{"formula": "Si8 Ti3 V1", "sg": "C222", "case": "substitutional Hf impurity at the Ti site (site 2 of 2), 1 in 6", "xc": "DFT-PBEsol", "ΔE_sub [eV]": 0.36}
{"formula": "Cd1 I1 P1 Sr1", "sg": "Pmm2", "case": "substitutional Hg impurity at the Cd site, 1 in 8", "xc": "optB88-vdW", "remark": "doubtful: it includes the strain energy of another functional's geometry", "ΔE_sub [eV]": 0.28}
{"formula": "nickel hydride(110) surface", "sg": "Fm-3m", "case": "5.3 Å film", "xc": "DFT-PBE", "extent of the slab's atomic coordinates along the surface normal [angstrom]": 3.857, "minimum distance between any two atoms [angstrom]": 1.702}
{"formula": "cubic zinc(II) selenide(110) surface", "case": "15.9 Å film", "xc": "Stillinger-Weber (force field)", "surface energy σ [J/m^2]": 0.95, "observed": "surface energy 0.6 J/m² ((110) face, fracture energy, fracture experiments)"}
{"formula": "C54 TiSi2", "sg": "Fddd", "case": "(001) surface, 10.6 Å film", "xc": "PW91", "workfunction [eV]": 3.72, "observed": "TiSi2 (Fddd): work function 4.53 eV (photoemission in ultrahigh vacuum)"}
{"formula": "Ruddlesden-Popper barium orthoplumbate", "sg": "I4/mmm", "xc": "HSE06@PBE", "remark": "doubtful: the step to a band edge, which was taken from another method's bands, may not hold here", "theoretical band gap [eV]": 2.55, "observed": "band gap 1.7 eV (tetragonal, powder)"}
{"formula": "HfSnO4", "sg": "F-43m", "case": "neutral O vacancy, 24-atom cell", "xc": "DFT-PBE", "mean radial shift ⟨Δr⟩ of the defect's first neighbours (negative if inward) [angstrom]": -0.270, "largest displacement magnitude among host-lattice atoms [angstrom]": 0.404}
{"formula": "Ge1 Nb1 Si5 W2", "sg": "Cm", "case": "neutral vacancy on the Si sublattice (site 5 of 5), 27-atom cell, from the pure elements", "xc": "DFT (r2SCAN)", "energy of formation [eV]": 2.92}
{"formula": "Hf1 N3 Zr2", "sg": "P-3m1", "xc": "DFT-PBEsol", "heat of formation [eV/atom]": -1.95}
{"formula": "S1 Se2", "sg": "C2", "xc": "PET-OMat-S+D3(BJ) (machine-learned potential)", "Hill shear modulus [GPa]": 11.15, "Young's modulus (Voigt–Reuss–Hill average) [GPa]": 28.44, "Poisson's ratio (Voigt–Reuss–Hill average)": 0.275}
{"formula": "Ge1 Mn1 Pd1", "case": "(10-10) film, about 10 Å thick, with Hf for the outermost Pd", "xc": "DFT-PBEsol", "net spin moment [μ_B/atom]": 1.01}
{"formula": "gallium niobate(001) surface", "sg": "C2/m", "case": "18.9 Å film", "xc": "DFT (r2SCAN)", "E_vac − E_VBM [eV]": 7.21}